Formula; Symmetry; Theory; Result; experimental value
A15-type GeV₃; -; optB88-vdW; "G_iso 39.9 GPa; isotropic Young's modulus 112 GPa; Poisson coefficient ν in the isotropic approximation 0.400; elastic stiffness coefficient c11 236 GPa; elastic stiffness coefficient c12 162 GPa; elastic stiffness coefficient c13 162 GPa"; C11 286.6 GPa (A15, single crystal, 77 K), C12 113.3 GPa (A15, single crystal, 77 K)
monoclinic zinc phosphorus trisulfide (Zn₂P₂S₆); C2/m; DFT-LDA; "unit cell dimension a 5.850 Å; cell length b 10.135 Å; cell length c 6.586 Å; β 107.02 °"; a = 5.958, b = 10.325, c = 6.765 Å (monoclinic layered, single crystal, single-crystal XRD, on the paper's own axes)